DFT results

formula & space group & case & functional & result & experiment \\
\hline
CdPTe$_3$ & C2/m & - & PBE+D3(BJ) & unit cell dimension a 6.967 Å; cell parameter along the b axis 12.06 Å; length of lattice vector c 7.434 Å; mass per unit volume 5.874 g/cm^3; mean distance to the closest neighbouring atom 2.526 Å; lattice parameter β (conventional cell) 107.8 deg & - \\
ordered Al$_{0.25}$Ga$_{0.75}$Te$_{0.375}$Se$_{0.375}$S$_{0.25}$ & Pm & - & r2SCAN+D3(BJ) & unit cell dimension a 6.625 Å; cell parameter along the b axis 3.838 Å; length of lattice vector c 16.39 Å; mass per unit volume 4.607 g/cm^3; mean distance to the closest neighbouring atom 2.453 Å; lattice parameter β (conventional cell) 90.90 deg & - \\
Mg$_4$MnO$_5$ & I4/mmm & biaxially strained by -1% in the (001) plane & PBEsol & unit cell dimension a 2.965 Å; length of lattice vector c 21.56 Å; mass per unit volume 4.068 g/cm^3; mean distance to the closest neighbouring atom 2.096 Å; distance from manganese to the closest atom in its first coordination shell 2.096 Å; longest Mn–X distance (X = first-shell neighbor) 2.233 Å & - \\
ordered Cs$_3$Cd$_{0.5}$Zn$_{0.5}$Br$_5$ & I$\bar{4}$2m & biaxially strained by +2% in the (001) plane & PBE & unit cell dimension a 10.09 Å; length of lattice vector c 15.48 Å; mass per unit volume 3.742 g/cm^3; mean distance to the closest neighbouring atom 3.046 Å; distance from bromine to the closest atom in its first coordination shell 2.441 Å; longest Br–X distance (X = first-shell neighbor) 4.596 Å & - \\
indium mononitride (InN) & - & - & PBE & unit cell dimension a 3.583 Å; length of lattice vector c 5.790 Å; mass per unit volume 6.647 g/cm^3; mean distance to the closest neighbouring atom 2.184 Å; distance from indium to the closest atom in its first coordination shell 2.184 Å; longest In–X distance (X = first-shell neighbor) 2.194 Å & a = 3.533, c = 5.693 Å (300 K), density = 6.81 g/cm³ (298 K) \\
ordered In$_{0.25}$Ga$_{0.75}$Te$_{0.25}$Se$_{0.75}$ & P3m1 & biaxially strained by -1.5% in the (0001) plane & PBE+D3(BJ) & unit cell dimension a 3.854 Å; length of lattice vector c 16.47 Å; mass per unit volume 5.397 g/cm^3; mean distance to the closest neighbouring atom 2.533 Å; distance from tellurium to the closest atom in its first coordination shell 2.620 Å; longest Te–X distance (X = first-shell neighbor) 2.620 Å & - \\
CuAl2-type chromium diantimonide & - & ferromagnetic (001) planes stacked antiferromagnetically & PBE & unit cell dimension a 6.550 Å; length of lattice vector c 5.978 Å; mass per unit volume 7.653 g/cm^3; mean distance to the closest neighbouring atom 2.886 Å & CrSb2 (loellingite, Pnnm): density = 7.25 g/cm³ (80 K) \\
D0a TaNi$_3$ & - & [010] axis strained uniaxially by -1.2% & PBE & unit cell dimension a 4.261 Å; cell parameter along the b axis 5.053 Å; length of lattice vector c 4.570 Å; mass per unit volume 12.05 g/cm^3; mean distance to the closest neighbouring atom 2.526 Å; distance from nickel to the closest atom in its first coordination shell 2.524 Å & TaNi3 (Pmmn): a = 4.24, b = 5.1, c = 4.52 Å (diffraction, on the paper's own axes) \\
YPb$_2$TaO$_6$ & Amm2 & - & PBE & unit cell dimension a 8.138 Å; cell parameter along the b axis 6.200 Å; length of lattice vector c 6.422 Å; mass per unit volume 7.997 g/cm^3; mean distance to the closest neighbouring atom 2.065 Å; distance from yttrium to the closest atom in its first coordination shell 2.174 Å & - \\
Hf$_2$ZrS$_6$ & C2/m & biaxially strained by -1% in the (001) plane & PBE+D3(BJ) & unit cell dimension a 18.57 Å; cell parameter along the b axis 3.575 Å; length of lattice vector c 5.763 Å; mass per unit volume 5.561 g/cm^3; mean distance to the closest neighbouring atom 2.530 Å; distance from hafnium to the closest atom in its first coordination shell 2.527 Å & - \\
trinickel silicide (Ni$_3$Si) & Pm$\bar{3}$m & - & PBE & unit cell dimension a 3.505 Å; mass per unit volume 7.870 g/cm^3; mean distance to the closest neighbouring atom 2.479 Å & a = 3.5 Å (L1_2), density = 7.857 g/cm³ (X-ray) \\
ordered NiSi$_{0.75}$Ge$_{0.25}$ & Pm & biaxially strained by -1.5% in the (001) plane & PBE & unit cell dimension a 5.132 Å; cell parameter along the b axis 3.358 Å; length of lattice vector c 5.777 Å; mass per unit volume 6.533 g/cm^3; mean distance to the closest neighbouring atom 2.294 Å; distance from silicon to the closest atom in its first coordination shell 2.272 Å & - \\
ordered Zr$_{0.5}$Ti$_{0.5}$SSe & P3m1 & - & PBE+D3(BJ) & unit cell dimension a 3.559 Å; length of lattice vector c 11.54 Å; mass per unit volume 4.736 g/cm^3; mean distance to the closest neighbouring atom 2.527 Å; distance from zirconium to the closest atom in its first coordination shell 2.526 Å; longest Zr–X distance (X = first-shell neighbor) 2.666 Å & - \\
CoCu & P$\bar{6}$m2 & - & PBEsol & unit cell dimension a 2.453 Å; length of lattice vector c 4.169 Å; mass per unit volume 9.361 g/cm^3; mean distance to the closest neighbouring atom 2.453 Å & - \\
Rb3Sr & Pm-3m & - & r2SCAN & unit cell dimension a 6.913 Å; mass per unit volume 1.729 g/cm^3; mean distance to the closest neighbouring atom 4.888 Å & - \\
Sr$_2$HfSnO$_6$ & P4/mmm & under an applied pressure of 12 GPa & LDA & unit cell dimension a 5.601 Å; length of lattice vector c 3.982 Å; mass per unit volume 7.557 g/cm^3; mean distance to the closest neighbouring atom 2.144 Å; distance from oxygen to the closest atom in its first coordination shell 1.975 Å; longest O–X distance (X = first-shell neighbor) 1.991 Å & - \\
TiSi$_2$O$_6$ & C2 & [010] axis strained uniaxially by +0.8% & PBEsol & unit cell dimension a 9.396 Å; cell parameter along the b axis 5.005 Å; length of lattice vector c 5.695 Å; mass per unit volume 2.481 g/cm^3; mean distance to the closest neighbouring atom 1.647 Å; distance from titanium to the closest atom in its first coordination shell 1.802 Å & - \\
NbTaAl6 & C2/m & +1% biaxial strain in the (001) plane & PBE & unit cell dimension a 9.522 Å; cell parameter along the b axis 3.895 Å; length of lattice vector c 7.688 Å; mass per unit volume 5.574 g/cm^3; mean distance to the closest neighbouring atom 2.734 Å; distance from aluminum to the closest atom in its first coordination shell 2.732 Å & - \\
La2NiO4 & Fmmm & -2.4% biaxial strain in the (110) plane & PBEsol & unit cell dimension a 5.565 Å; cell parameter along the b axis 5.282 Å; length of lattice vector c 12.12 Å; mass per unit volume 7.470 g/cm^3; mean distance to the closest neighbouring atom 2.083 Å; distance from nickel to the closest atom in its first coordination shell 1.918 Å & unstrained La2NiO4 (Fmmm): density = 7.02 g/cm³ (powder, 298 K, from literature cell parameters, X-ray density) \\
GaAlO$_3$ & R3m & biaxially strained by +2% in the (0001) plane & PBEsol & unit cell dimension a 3.149 Å; length of lattice vector c 34.84 Å; mass per unit volume 4.819 g/cm^3; mean distance to the closest neighbouring atom 1.918 Å; distance from oxygen to the closest atom in its first coordination shell 1.818 Å; longest O–X distance (X = first-shell neighbor) 2.071 Å & - \\
Mg$_5$CdO$_6$ & C2/m & biaxially strained by -0.75% in the (001) plane & PBEsol & unit cell dimension a 15.75 Å; cell parameter along the b axis 3.015 Å; length of lattice vector c 5.301 Å; mass per unit volume 4.610 g/cm^3; mean distance to the closest neighbouring atom 2.102 Å; distance from cadmium to the closest atom in its first coordination shell 2.246 Å & - \\
BeS$_2$ & Cccm & biaxially strained by +4.5% in the (001) plane & PBEsol & unit cell dimension a 5.630 Å; cell parameter along the b axis 7.823 Å; length of lattice vector c 5.872 Å; mass per unit volume 1.878 g/cm^3; mean distance to the closest neighbouring atom 2.117 Å; distance from sulfur to the closest atom in its first coordination shell 2.117 Å & - \\
Cd4HgZnS6 & Cm & at 1 GPa & PBE & unit cell dimension a 18.00 Å; cell parameter along the b axis 4.110 Å; length of lattice vector c 8.244 Å; mass per unit volume 5.081 g/cm^3; mean distance to the closest neighbouring atom 2.485 Å; distance from mercury to the closest atom in its first coordination shell 2.561 Å & - \\
FeCoNi & Amm2 & biaxially strained by -1.5% in the (001) plane & PBEsol & unit cell dimension a 3.983 Å; cell parameter along the b axis 2.414 Å; length of lattice vector c 13.08 Å; mass per unit volume 9.167 g/cm^3; mean distance to the closest neighbouring atom 2.412 Å; distance from nickel to the closest atom in its first coordination shell 2.414 Å & - \\
wurtzite gallium(III) antimonide & - & - & PBEsol & unit cell dimension a 4.307 Å; length of lattice vector c 7.099 Å; mass per unit volume 5.576 g/cm^3; mean distance to the closest neighbouring atom 2.643 Å; distance from antimony to the closest atom in its first coordination shell 2.643 Å; longest Sb–X distance (X = first-shell neighbor) 2.655 Å & GaSb (F-43m): density = 5.6 g/cm³ (solid at its melting point) \\
ordered BTa$_{0.5}$Nb$_{0.5}$O$_4$ & I$\bar{4}$m2 & [110] axis strained uniaxially by -1% & LDA & unit cell dimension a 6.160 Å; length of lattice vector c 5.465 Å; mass per unit volume 6.783 g/cm^3; mean distance to the closest neighbouring atom 1.553 Å; distance from oxygen to the closest atom in its first coordination shell 1.459 Å; longest O–X distance (X = first-shell neighbor) 1.461 Å & - \\
hexagonal lanthanum trichloride & - & under an applied pressure of 2 GPa & r2SCAN & unit cell dimension a 7.354 Å; length of lattice vector c 4.356 Å; mass per unit volume 3.993 g/cm^3; mean distance to the closest neighbouring atom 2.918 Å; distance from chlorine to the closest atom in its first coordination shell 2.918 Å; longest Cl–X distance (X = first-shell neighbor) 2.936 Å & LaCl3 (P63/m) at ambient pressure: density = 3842 kg/m³, or 3.842 g/cm³ (298 K); LaCl3 (hexagonal, P63/m) at ambient pressure: a = 7.483, c = 4.364 Å \\
ordered NiSi$_{0.25}$Ge$_{0.75}$ & Pmn2$_1$ & [001] axis strained uniaxially by -3% & r2SCAN & unit cell dimension a 3.443 Å; cell parameter along the b axis 10.66 Å; length of lattice vector c 5.576 Å; mass per unit volume 7.801 g/cm^3; mean distance to the closest neighbouring atom 2.305 Å; distance from silicon to the closest atom in its first coordination shell 2.257 Å & - \\
lautite (CuAsS) & - & biaxially strained by +2.25% in the (001) plane & PBEsol & unit cell dimension a 11.52 Å; cell parameter along the b axis 3.843 Å; length of lattice vector c 5.220 Å; mass per unit volume 4.904 g/cm^3; mean distance to the closest neighbouring atom 2.278 Å; distance from sulfur to the closest atom in its first coordination shell 2.271 Å & CuAsS (Pnma): a = 11.347, b = 3.753, c = 5.453 Å (298 K, diffraction, on the paper's own axes); unstrained CuAsS (lautite, Pna21): density = 4.9 g/cm³ \\
silicon(IV) oxide (SiO$_2$) & Ima2 & biaxially strained by -1.2% in the (001) plane & PBEsol & unit cell dimension a 9.710 Å; cell parameter along the b axis 8.535 Å; length of lattice vector c 5.137 Å; mass per unit volume 1.875 g/cm^3; mean distance to the closest neighbouring atom 1.613 Å; distance from oxygen to the closest atom in its first coordination shell 1.606 Å & unstrained SiO2 (α-tridymite): density = 2.27 g/cm³ (298 K) \\
SnO & - & sheet & PBE & unit cell dimension a 3.843 Å; mean distance to the closest neighbouring atom 2.254 Å; thickness excluding van der Waals radii 2.358 Å & - \\
TiVC$_2$ & R$\bar{3}$m & biaxially strained by -3% in the (11$\bar{2}$0) plane & PBE & unit cell dimension a 2.942 Å; length of lattice vector c 14.28 Å; mass per unit volume 5.588 g/cm^3; mean distance to the closest neighbouring atom 2.044 Å; distance from carbon to the closest atom in its first coordination shell 2.030 Å; longest C–X distance (X = first-shell neighbor) 2.131 Å & - \\